Calculated properties

CdHgSSe (R3m), -1.5% strain along [0001], no Poisson relaxation; GGA-PBE; E(ε) − E(0) 1.617 meV atom⁻¹; uniaxial normal stress (compression negative) -1.176 GPa
YSc$_{2}$InN$_{4}$ (P4mm), at p = 2.5 GPa; GGA-PBE; theoretical band gap 0.43 eV
MgZn$_{7}$S$_{8}$ (P3m1), (0001) plane strained biaxially by +3%, remaining dimensions unchanged; GGA-PBE; average distance from each atom to its closest neighbor 2.401 angstrom; minimum distance from S to its nearest neighbors 2.386 angstrom; longest S bond length in the first coordination shell 2.490 angstrom
CrFeCoCu (F$\bar{4}$3m); GGA-PBEsol (remark: doubtful); V/N 11.5 Å³ per atom
SnSi$_{7}$C$_{8}$ (Cm), under uniaxial strain of -4.5% in the [001] direction; GGA-PBE; V/N 10.8 Å³ per atom
Ba$_{2}$FeNbO$_{6}$ (P4/mmm), under uniaxial strain of +1.2% in the [001] direction; AM05+U (remark: not the ground state); density of states within about 0.2 eV of the Fermi energy 0.041 states/eV per atom; spin polarisation in the vicinity of the Fermi level 42.45 %; largest local magnetic moment (spin contribution) 4.255 μB
fluorite CaF$_{2}$; HSE06@PBE; theoretical direct gap E$_{g}$,dir 9.790 eV [measured: smallest direct gap 12.1 eV (far-UV reflectance)]
MgZrBi$_{2}$ (R$\bar{3}$m); GGA-PBE; density of states within about 0.2 eV of the Fermi energy 0.433 states/eV per atom; ⟨v$_{F}$⟩ 4.891 10⁵ m/s
InGa$_{4}$As$_{5}$ (I$\bar{4}$); PBEsol0; theoretical band gap 1.69 eV [measured: Ga0.8In0.2As (alloy, F-43m): band gap 1.13 eV (film, 300 K, direct; epitaxial single crystal on (100) GaAs, n = 1e17-1e18 cm-3, electroreflectance)]
MoFeGa (I4mm); LAK (remark: doubtful); density of states within about 0.2 eV of the Fermi energy 0.690 states/eV per atom; ⟨v$_{F}$⟩ 3.123 10⁵ m/s
PtCo2NiB4 (Pm); GGA-PBEsol; E$_{f}$ -0.27 eV per atom
Ge$_{3}$N$_{4}$ (I$\bar{4}$3d); GGA-PBEsol; polycrystalline shear modulus in the Voigt-Reuss-Hill approximation 100.7 GPa; polycrystalline Young's modulus (Hill) 256.6 GPa; second-order elastic constant C$_{11}$ 263.0 GPa; second-order elastic constant C$_{12}$ 152.8 GPa; second-order elastic constant C$_{44}$ 150.6 GPa [measured: Ge3N4 (Fd-3m): shear modulus 188 GPa (laser ultrasonics)]